Simulation summary

| Crystal | Symmetry | Case | experiment | Functional | Remark | Result |
|---|---|---|---|---|---|---|
| PbHgSSe | P63mc | - | - | rev-vdW-DF2 | - | atomic volume 29 A^3/atom |
| calcite-type SrCO3 | R-3c | +3% uniaxial strain along [1-100] | - | r²SCAN | - | mean transverse strain ε_trans -1.322 % |
| La3Si2 | P4/mbm | (001) biaxial strain, ε = -1.6% | - | SevenNet-l3i5 (machine-learned potential) | - | atomic volume 28 A^3/atom |
| PbCsFBr2 | P4/mmm | uniaxially strained by -0.75% along [110] | - | PBE0@PBE | - | calculated direct gap E_g,dir 3.000 eV |
| VSe | Cmcm | - | - | RPBE | - | maximum local spin moment 2.217 μB |
| MnP-type NiSi | Pnma | (001) biaxial strain, ε = -1.5% | NiSi (Pnma): a = 5.182, b = 3.334, c = 5.619 Å (powder X-ray diffraction, on the paper's own axes); unstrained NiSi (B31 (MnP type), Pnma): density = 5.86 g/cm³ | r²SCAN | - | lattice parameter a 5.065 Å; lattice parameter b 3.260 Å; length of lattice vector c 5.666 Å; crystallographic density D_x 6.160 g/cm^3; avg. NN distance r_NN 2.254 Å; d_min(Ni–first shell) 2.254 Å |
| In2TeS | R-3m | at 2 GPa | - | PET-OMAD-S (machine-learned potential) | - | atomic volume 24 A^3/atom |
| InScGaN3 | P3m1 | - | - | GGA-PBE | - | ε_s 56 |
| Co3Mn | Pm-3m | - | - | GGA-PBEsol | doubtful | crystallographic density D_x 9.695 g/cm^3; avg. NN distance r_NN 2.412 Å; lattice parameter a 3.411 Å; Co-site bond length averaged over the 12 nearest neighbours 2.412 Å |
| Ga5YN6 | P-3m1 | - | - | GGA-PBEsol | - | CBM effective mass 0.25 mₑ |
| Co5Pd3Si2Ge2 | Pmm2 | - | - | r²SCAN | doubtful: it includes the strain energy of another functional's geometry | formation energy per atom -0.2 eV atom⁻¹ |
| Zn6CdO7 | R3m | - | - | LDA | doubtful: the gap is so narrow that the bands may be crossed or inverted | calculated direct gap E_g,dir 0.119 eV |